DFT results

Crystal & Space group & Case & observed & Theory & Remark & Result \\
\hline
NSc$_2$Zn(001) surface & Cmcm & thickness t = 13.3 Å & - & DFT-HSE06 & - & density of states within about 0.2 eV of the Fermi level 0.475 states/eV per atom \\
Ba2CuGeSi2 & Fmmm & neutral Ba vacancy (next to 2 Cu, 2 Ge and 8 Si), 24-atom cell & - & MS-B86bl & - & density of states within about 0.4 eV of the Fermi level 0.402 states/eV per atom \\
Cs$_2$K$_2$O$_4$Os & C2/m & - & - & DFT-PBEsol & - & computed band gap 0.3 eV \\
Al$_2$GaPSb$_2$ & P3m1 & zinc replacing aluminum (ZnAl) (next to 4 Sb), substituted fraction x = 1/18 & - & DFT-r2SCAN & - & computed gap between filled and empty levels 0.000 eV \\
InSbSeTe$_2$ & - & ultrathin sheet & - & DFT-HSE06 & - & lattice constant a 4.191 Å; height between the outermost atoms 6.726 Å \\
Ca$_2$GePt$_2$Si & P2$_1$ & - & - & DFT-PBEsol & - & bulk modulus 85 GPa \\
beta-Mg$_2$O$_4$Si & - & zinc replacing silicon (ZnSi), substituted fraction x = 1/4 & - & DFT-PBEsol & - & net spin moment of the cell 2 μB; largest spin moment on one atom 0.357 μB \\
Ba$_3$Bi$_4$Sc$_2$(110) surface & C2/m & thickness t = 13.8 Å & - & DFT-HSE06 & - & surface energy 0.5 J/m2 \\
zinc-blende InN & - & niobium replacing indium (NbIn), substituted fraction x = 1/16 & - & LAK & doubtful: it includes the strain energy of another functional's geometry & substitution energy -0.9 eV \\
IrLaO$_6$Rh & P312 & - & - & DFT-PBEsol & not the ground state & formation energy -1.5 eV/atom \\
HgLaPd(10$\bar{1}$0) surface & P$\bar{6}$2m & thickness t = 20.0 Å & - & DFT-HSE06 & - & computed band gap 0.0 eV \\
CaGeZn(10$\bar{1}$0) surface & P$\bar{6}$2m & thickness t = 17.9 Å & - & DFT-r2SCAN & - & density of states within about 0.2 eV of the Fermi level 0.171 states/eV per atom \\
Au$_3$CsRb$_2$Sb$_2$ & R$\bar{3}$m & - & - & DFT-PBEsol & - & volume 33 Å³/atom \\
Nb$_2$O$_7$Sr$_2$ & C2/m & - & - & SevenNet-0 (machine-learned potential) & - & shear modulus (Hill average) 21.60 GPa; Young's modulus (Hill average) 58.95 GPa; Poisson's ratio (Hill average) 0.364; longitudinal speed of sound in a polycrystal 5.120 km/s; transverse speed of sound in a polycrystal 2.365 km/s; elastic Debye temperature 300.0 K \\
Fe$_3$Hf$_2$V$_3$W$_2$Zr$_2$ & R3m & - & - & DFT-r2SCAN & - & formation energy -0.1 eV/atom \\
V8Ir & I4/mmm & (110) surface, 12.6 Å film & - & DFT-PBEsol & - & density of states within about 0.2 eV of the Fermi level 1.100 states/eV per atom \\
PRbS$_3$ & Immm & neutral phosphorus-site vacancy (VP), calculated in a cell of 40 atoms & - & DFT-r2SCAN & - & net spin moment of the cell 1 μB; largest spin moment on one atom 0.243 μB \\
MnPdSi$_2$Y & - & (100) surface slab, ~8 Å thick & - & DFT-r2SCAN & - & net magnetic moment 0.8 μB/atom \\
BaEr$_2$NiO$_5$ & Immm & - & ordered moment 7.9 μB (for Er, 4 K, neutron powder diffraction) & HISS & - & largest spin moment on one atom 2.971 μB \\
TaCo4Al5 & P4/mmm & (101) surface, 11.1 Å film & - & DFT-r2SCAN & - & surface energy 3.0 J/m2 \\
Mo$_3$Se$_7$TeW & P3m1 & bismuth replacing tungsten (BiW), substituted fraction x = 1/4 & - & PET-OMat-S+D3(BJ) (machine-learned potential) & - & substitution energy 4.5 eV \\
bcc V & - & - & a = 3.04 Å (bcc, 298 K) & DFT-r2SCAN & - & lattice constant a 2.982 Å \\
Ca$_2$GdLi$_4$Pb$_4$Y & C2/m & - & - & DFT-r2SCAN & - & net magnetic moment 0.6 μB/atom \\
Ru & Fm-3m & (110) surface, 4.0 Å film & - & AM05 & doubtful: it includes the strain energy of another functional's geometry & surface energy 3.3 J/m2 \\
V4Se3S & Pm & - & - & DFT-PBEsol & - & computed band gap 0.0 eV \\
Zr2WSi2 & P4/mbm & (100) surface, 10.0 Å film & - & DFT-PBEsol & - & surface energy 2.7 J/m2 \\
Hf$_2$Pt$_2$Se$_5$Te$_3$ & Pm & chlorine replacing selenium (ClSe) (site 3 of 5), substituted fraction x = 1/10 & - & rVV10 & - & density of states within about 0.4 eV of the Fermi level 0.274 states/eV per atom \\
Pt3Pd5 & R-3m & Ni substituting for Pd (site 3 of 3), 1 in 20 & - & DFT-HSE06 & doubtful: it includes the strain energy of another functional's geometry & substitution energy -2.6 eV \\
ordered Zr$_{0.8}$Ti$_{0.2}$C & R$\bar{3}$m & neutral titanium on the zirconium site (TiZr) (site 1 of 2), supercell size: 30 atoms, reference: pure elements & - & DFT-r2SCAN & - & formation energy 0.5 eV \\
Ge$_{13}$Sn & Cm & neutral germanium-site vacancy (VGe) (site 5 of 13), Ge-rich case, periodic cell with 42 atoms & - & DFT-PBEsol & doubtful & formation energy 2.2 eV \\
BiGa$_2$Ge(110) surface & I$\bar{4}$2d & thickness t = 10.6 Å & - & DFT-HSE06 & - & computed band gap 0.0 eV \\
HfLa$_2$MgO$_6$ & - & (11$\bar{2}$0) surface slab, thickness of about 11 Å, with substitution of the outermost O by Se & - & HSEsol+SOC & - & computed smallest direct gap 3.638 eV \\